DFT results

ordered Ga0.4In0.2Al0.4N (R3m) / DFT (PBE) / volume: 10.0 Å³ per atom
LiOTeY (P3m1) / r2SCAN meta-GGA / volume: 21.3 Å³ per atom
AuGeLi2 (F-43m), +1.6% uniaxial strain along [001] / DFT (PBEsol) / density: 8.094 g/cm³ / mean distance to the nearest neighbour: 2.663 Å / shortest distance from Au to its first shell of neighbours: 2.663 Å / longest distance from Au to its first shell of neighbours: 2.663 Å / mean transverse strain: -0.666 %
O2Ti (P6_222) / RPBE / mean electron mass: 1.19 electron masses [experiment: O2Ti (anatase, I41/amd): electron mass 1 m_e (smallest effective mass, slightly oxygen-deficient)]
L12 Pd3Fe (Pm-3m) / PW91 (remark: doubtful) / mean Fermi velocity: 2.825 10⁵ m/s
ordered Hf0.5Zr0.5C (R-3m), +2% biaxial strain in the (0001) plane, other dimensions held / PET-MAD-S 1.6 (machine-learned potential) (remark: without LO-TO splitting) / top optical phonon: 638 cm⁻¹
CdZnTe2 (P3m1), +1.5% uniaxial strain along [11-20], other dimensions held / DFT (PBEsol) / mean distance to the nearest neighbour: 2.682 Å / shortest distance from Te to its first shell of neighbours: 2.637 Å / longest distance from Te to its first shell of neighbours: 2.801 Å
CdCs2F6Pb (Fm-3m) / DFT (PBEsol) / lattice constant a: 9.271 Å / density: 5.829 g/cm³ / mean distance to the nearest neighbour: 2.458 Å
CaCu2Sn2Zr (R3m) / SevenNet-l3i5 (machine-learned potential) / volume: 21.6 Å³ per atom
ClSbSn (P3m1) / r²SCAN+D3(BJ) / volume: 30.5 Å³ per atom
Fe3Se4 (C2/m), spins alternating (010) planes / DFT (PBE) / net moment: 0.00 μB per atom [experiment: Fe3Se4 (C2/m): saturation moment per atom 0.1286 μB (powder, experimental value quoted from Lambert-Andron 1969)]
rock-salt InP / r2SCAN meta-GGA (remark: doubtful) / mean Fermi velocity: 7.122 10⁵ m/s
GeMgO3 (P4mm) / PBE+D3(BJ) (remark: doubtful) / hole mass (harmonic mean over directions): 1.171 m_e
AgLaO6Ti2 (P4/mmm), +1.2% biaxial strain in the (001) plane / DFT (PBE) / volume: 12.1 Å³ per atom
ordered Cd0.75Zn0.25S0.25Se0.75 (Cm), +3% biaxial strain in the (001) plane, other dimensions held / DFT (PBEsol) (remark: doubtful) / energy relative to the unstrained cell: 15.36 meV/atom
S8Sn2VW (C2/m), +1.5% uniaxial strain along [010] / PET-OMAD-S (machine-learned potential) / volume: 21.6 Å³ per atom